Compound; Space group; Case; Functional; Remark; Result; experiment
BiLuCl6; R-3; (10-11)-oriented surface, against: GaAs; band alignment (HSE06, as a correction to r2SCAN+rVV10); -; "barrier height for electron injection from GaAs (HSE06) 0.79 eV; HSE06 hole injection barrier from GaAs 2.40 eV; minimum band offset relative to GaAs (HSE06) 0.79 eV"; -
RuSmSi; P4/nmm; -; DFT-r2SCAN; 4f moments left out; net magnetization 0.0 Bohr magnetons per atom; saturation moment per atom = 0.05 μB (magnetization)
L12 Rh3Th; -; (111)-oriented surface; r2SCAN+rVV10; -; work function Φ 3.9 eV; -
ThK3SbO6; R-3c; -; a hybrid's calculation of manganese's light (HSE06 ΔSCF on r2SCAN+U's structure, scaled to measurement); -; spectral position of the Mn(IV) ²E line 1.76 eV; -
PtV3; Pm-3m; (100)-oriented surface; DFT-PBE; -; surface energy per unit area 2.5 J/m2; -
AlLiO2; I41/amd; neutral Al vacancy, Al-rich; DFT-r2SCAN; -; E_form 12.8 eV; -
AuPd2Zr; I4/mmm; species: H2O; DFT-r2SCAN; -; "energy liberated on incorporation of H2O 2.07 eV per molecule; first-step gravimetric H2O capacity 1.2 %"; -
CdPb2I6; P-31m; -; DD-r2SCANH with spin-orbit coupling; -; calculated E_g 3.1 eV; -